OFR2 run on Mn3Co5 (space group Pmm2, No. 25) (remark: doubtful) finished: net magnetic moment μ = 0.28 μB/atom
DFT-PBEsol run on Cs3NiO2 (space group P4_2/mnm, No. 136) finished: net magnetic moment μ = 0.17 μB/atom
DFT-r2SCAN run on Fe3In4 (space group C2/m, No. 12), at 12 gigapascals finished: net magnetic moment μ = 0.00 μB/atom
LAK run on LiLuNiGe (space group F-43m), on the lattice of LiLuNiSi finished: net magnetic moment μ = 0.00 μB/atom
DFT-PBEsol run on Pd3Co2In2 (space group C2/m, No. 12), +3% biaxial strain in (100), no Poisson relaxation finished: net magnetic moment μ = 0.49 μB/atom
DFT-HSE06 run on manganese aluminum boride MAB phase, under uniaxial strain of +2% in the [001] direction, other dimensions fixed finished: net magnetic moment μ = 0.20 μB/atom
TPSS run on Co3Cu (space group P63/mmc) finished: net magnetic moment μ = 1.29 μB/atom
DFT-r2SCAN run on Mn2Ga5 (space group P4/mbm, No. 127), +3.6% biaxial strain in (110), no Poisson relaxation finished: net magnetic moment μ = 0.87 μB/atom [experiment: unstrained Mn2Ga5 (P4/mbm): saturation moment per atom = 0.3871 μB (magnetisation measurement)]
DFT-r2SCAN run on TiWCoCu (space group Pm) finished: net magnetic moment μ = 0.18 μB/atom
WC run on Mo3Co4Sn2 (space group P-3m1, No. 164) finished: net magnetic moment μ = 0.66 μB/atom
DFT-PBEsol run on TiMnCoPt (space group Pmmm, No. 47) finished: net magnetic moment μ = 0.85 μB/atom
DFT-r2SCAN run on CrNi4Au3 (space group I4/mmm, No. 139) finished: net magnetic moment μ = 0.75 μB/atom